P2Ir2O7 (Fd-3m) / MACE-MPA-0 (machine-learned potential) / bulk modulus B0 193 GPa
Bi2Mo2O7 (Fd-3m) / mBEEF / magnetic moment 0.36 μB/atom
TiSn3S8 (P3m1) / SevenNet-l3i5+D3(BJ) (machine-learned potential) / mean atomic volume 21.7 Å3/atom
SrAlGeH (P3m1) / r²SCAN / mean atomic volume 19.4 Å3/atom
Bi3InS6 (R3m), P = 1.5 GPa / optB86b-vdW / calculated Eg 0.75 eV
NbVO4 (Pmc21) / HSE / mean atomic volume 12.3 Å3/atom
USi2 (P6/mmm) / GGA-PBEsol (remark: doubtful: the cell's symmetry or starting geometry may have kept it from a lower structure) / formation energy from the elements -0.25 eV atom⁻¹ [experimental value: USi2 (I41/amd): formation enthalpy = -128.1 kJ/mol (tellurium reaction calorimetry)]
NiAs-type ScTe (P63/mmc), -2.4% uniaxial strain along [11-20], other dimensions held / HSE (remark: doubtful) / Fermi velocity averaged over the Fermi surface 5.121 10⁵ m/s
Al6Te2Se3S (P3m1), +1% biaxial strain parallel to (0001) / HSE06+D3 / out-of-plane strain ε⊥ for the (0001) orientation -0.577 %
VNb (Pmm2) / r²SCAN (remark: without LO-TO splitting) / highest Γ-point phonon frequency 259 cm-1
InGaTe2 (P3m1) / r²SCAN / calculated Eg 0.67 eV
θ-TaN, -2.4% biaxial strain parallel to (10-10) / r²SCAN / c-axis length 2.815 Å / mass per unit volume 15.57 g/cm3 / mean distance to the closest neighbouring atom 2.187 Å / shortest bond length from Ta to its first coordination sphere 2.187 Å / maximum distance from Ta to its first-shell neighbors 2.215 Å / out-of-plane strain ε⊥ for the (10-10) orientation 1.319 % [experimental value: TaN (WC type, P-6m2): c = 2.88 Å (prepared at high pressure); unstrained TaN (phase not stated): density = 13800 kg/m³, or 13.8 g/cm³]